DFT results

At the r2SCAN+rVV10 level, CrSiO5 in Cmc21 shows a net magnetic moment μ of 0.00 μ_B/atom.

According to r²SCAN, the (0001) surface of CaZnSi in P-6m2 has a workfunction of 1.73 eV.

According to r2SCAN+rVV10, vanadium(III) chloride in R-3 has a density of 2.84 g/cc, an E_hull (compound itself excluded from the hull) of -56 meV atom⁻¹ and an E_coh per atom of 3.91 eV per atom. Experiment gives VCl3 (R-3) a density of 2.82 g/cm³ (293 K, pyknometry) and a cohesive energy of 3.76 eV per atom (heats of formation).

At the r2SCAN+rVV10 level, Li4CuCl5 in I4/m shows a formation enthalpy of -1.79 eV per atom.

According to r²SCAN, Hf2Pd (001) in I4/mmm has a workfunction of 4.37 eV.

According to r2SCAN+rVV10, Al3BC in P63/mmc has a net magnetic moment μ of 0.00 μ_B/atom.

According to GGA-PBE, BaYPb in Pnma has a formation enthalpy of -0.44 eV per atom.

According to r²SCAN, BaPdAg in P63/mmc has a net magnetic moment μ of 0.00 μ_B/atom.

According to r²SCAN, MgBeNH in P3m1 has a net magnetic moment μ of 0.00 μ_B/atom.

At the r2SCAN+rVV10 level, orthorhombic CsPbBr3 in Pnma shows a volume of 39.1 A^3/atom. Experimentally, it has a volume of 39.83 Å³/atom (diffraction).

According to GGA-PBE, LaNiAs in P-6m2 has a density of 7.26 g/cc, an E_hull (compound itself excluded from the hull) of 12 meV atom⁻¹, an E_coh per atom of 5.05 eV per atom and a Fermi-level density of states of 0.48 per eV per atom.

According to r2SCAN+rVV10, lithium metaplumbate (10-1) in C2/c has an ionisation energy I at the semilocal level of 6.06 eV and a semilocal EA of 4.25 eV.

At the r2SCAN, against HSE06's band edges level, O on the N site in perovskite lanthanum tungsten nitride shows a donor transition level below the conduction band minimum of 0.31 eV, an E_A − E_V of 1.71 eV and a deepest defect level measured from the nearest band edge of 0.31 eV.

At the r²SCAN level, rhodium silicide in P63/mmc shows a volume of 14.6 A^3/atom. As measured, RhSi (P21/c) has a volume of 13.04 Å³/atom (diffraction).

According to r²SCAN, K8OBr6 in Fm-3m has a volume of 37.1 A^3/atom.

According to r²SCAN, Lu3Ir (010) in Pnma has a workfunction of 2.89 eV.